compound & space group & case & functional & remark & result & measured \\
\hline
cubic ScCo$_2$Sn & Fm-3m & - & r²SCAN & - & near-Fermi-level density of states (DOS, window half-width ≈ 0.2 eV) 0.439 states/eV per atom; average v$_F$ 4.177 10⁵ m/s; degree of spin polarisation around E$_F$ 21.80 %; largest on-site spin moment 0.891 μB & ordered moment 0.55 μB (for Co, magnetization at 5 K) \\
tetragonal LaAuGa$_6$ & P4/mmm & at a pressure of 10 GPa & r²SCAN & - & calculated electronic band gap 0.00 eV & - \\
tetragonal BaMg$_4$Sn$_2$Si & P4/mmm & - & r2SCAN+SOC & - & ΔE$_f$ -0.41 eV atom⁻¹ & - \\
trigonal Rh$_2$In$_2$Sn & P-3m1 & - & PET-OMat-S (machine-learned potential) & - & lowest zone-center optical phonon frequency (negative if imaginary) 100.1 cm^-1 & - \\
monoclinic ordered VI$_{1.25}$Br$_{0.75}$ & Cm & - & rVV10 & not the ground state & bulk modulus B 24 GPa & - \\
cubic CrMo & Fd-3m & - & r²SCAN & - & ρ 9.053 g/cm³; average nearest-neighbor distance 2.602 Å; a-axis length 6.010 Å; average nearest-neighbor distance at the 8-coordinate Cr site 2.602 Å & - \\
trigonal Al$_3$PAsSb & P3m1 & - & r²SCAN & - & volume per atom 24.1 Å3/atom & - \\
tetragonal RhPt$_2$Mg$_3$ & P4/mmm & - & r²SCAN & - & near-Fermi-level density of states (DOS, window half-width ≈ 0.2 eV) 0.245 states/eV per atom & - \\
tetragonal BaMgZn & P4/nmm & - & HSEsol & - & calculated electronic band gap 0.00 eV & - \\
ScIr2NiB & P4/mmm & - & GGA-PBEsol & - & C$_{33}$ 375.8 GPa; C$_{44}$ 64.90 GPa; Poisson's ratio (Hill) 0.307; polycrystalline P-wave velocity 5.385 km s⁻¹; isotropic aggregate V$_S$ 2.843 km s⁻¹; Θ$_D$ (elastic) 401.9 K & - \\
half-Heusler TaIrGe & - & - & HSE06 & - & calculated electronic band gap 1.65 eV & band gap 1.64 eV (cubic half-Heusler (LiAlSi-type), ceramic, 300 K, UV-vis diffuse reflectance) \\
tetragonal MgTaZn & P4/nmm & - & HSE06 & - & volume per atom 17.7 Å3/atom & - \\
tetragonal Nb$_3$Zn$_2$ & I4/mmm & - & HSE06 & - & ΔE$_f$ 0.04 eV atom⁻¹ & - \\
trigonal TlCdRhF$_6$ & P312 & - & PET-MAD-S 1.6 (machine-learned potential) & - & volume per atom 18.4 Å3/atom & - \\
hexagonal Ti$_3$Ir$_2$NiAl$_3$ & P-62m & biaxially strained by +1.5% in the (0001) plane & r2SCAN+rVV10 & - & near-Fermi-level density of states (DOS, window half-width ≈ 0.2 eV) 0.287 states/eV per atom; strain energy 7.164 meV/atom; half-trace of the in-plane stress tensor (compression negative) 4.998 GPa & - \\
rhombohedral Ga$_5$PBi$_2$Sb$_2$ & R3m & - & r2SCAN+rVV10+SOC & - & near-Fermi-level density of states (DOS, window half-width ≈ 0.2 eV) 0.060 states/eV per atom & - \\
monoclinic SeO$_3$ (selenium trioxide) & P2$_1$/c & - & PET-OMat-S+D3(BJ) (machine-learned potential) & without LO-TO splitting & maximum zone-center phonon frequency (no LO-TO splitting) 1000 cm^-1 & - \\
monoclinic Sc$_6$Bi$_2$SbS$_3$ & C2/m & [010] axis strained uniaxially by -1.6% & GGA-PBEsol & without LO-TO splitting & maximum zone-center phonon frequency (no LO-TO splitting) 321 cm^-1 & - \\
triclinic Zn$_3$InAlSe$_3$S$_3$ & P1 & - & optB88-vdW & - & ΔE$_f$ -0.86 eV atom⁻¹ & - \\
rhombohedral YLiSTe & R-3m & - & r2SCAN+D3(BJ) & - & volume per atom 24.6 Å3/atom & - \\
orthorhombic Zr$_3$SiSe & Cmcm & biaxially strained by +2.4% in the (001) plane & GGA-PBEsol & - & volume per atom 20.6 Å3/atom & - \\
tetragonal NiPtAl$_2$ & P4/mmm & - & optPBE-vdW & - & ΔE$_f$ -0.78 eV atom⁻¹ & - \\
Pb3SSe2SnTe & Pmm2, #25 & -1% uniaxial strain along [100] & GGA-PBEsol & - & lowest zone-center optical phonon frequency (negative if imaginary) 26.56 cm^-1 & - \\
monoclinic Mg$_3$Te$_2$S & Cc & biaxially strained by +0.75% in the (001) plane & HSE06 & - & calculated direct band gap 3.080 eV & - \\